Computed values

beta-Si3N4 (P63/m), started as P63/m by BLYP => C33 508.3 GPa, C44 104.2 GPa [observed: C33 = 600 GPa (β, whiskers), C44 = 124 GPa (β, whiskers)]
rock-salt AgBr (Fm-3m), started as P21/m by GFN1-xTB (tight binding) => isotropic shear modulus μ (Hill approximation) 10.83 GPa, E_Hill 30.49 GPa, C11 85.43 GPa, C12 39.55 GPa, C44 6.21 GPa, energy difference ΔE vs. the rock salt (B1) structure 0.01 meV per atom [observed: shear modulus = 9 GPa (rocksalt), Young's modulus = 24.7 GPa, C11 = 56.1 GPa (300 K), C12 = 32.8 GPa (rock salt, single crystal), C44 = 7.24 GPa (NaCl type, single crystal, 300 K, adiabatic)]
strontium hafnium tin oxide (Sr2HfSnO6) (P4/mcc) by DFT (LDA) (remark: doubtful: it includes the strain energy of another functional's geometry) => energy relative to the ordered I4/m structure 5.582 meV per atom
CuPt-ordered Ga2AsSb (R3m) by PBE+D3(BJ) (remark: doubtful) => DOS within ~0.2 eV of EF 0.025 states/eV per atom
TiSn2SiO8 (P3m1), under 4 GPa pressure by HSEsol => theoretical energy gap 5.15 eV
sodium scandium zirconium oxide (NaScZr2O6) (Amm2) by WC (remark: doubtful: it includes the strain energy of another functional's geometry) => formation energy per atom -3.06 eV per atom
gallium vanadium carbide (GaVC2) (P3m1), uniaxially strained by -0.75% along [0001] by MACE-MPA-0+D3(BJ) (machine-learned potential) => strain energy per atom 0.365 meV per atom, axial stress under uniaxial loading (tensile positive) -1.317 GPa
SnSiO4 (P2_1) by revPBE+D3 (remark: doubtful: it includes the strain energy of another functional's geometry) => formation energy per atom -1.93 eV per atom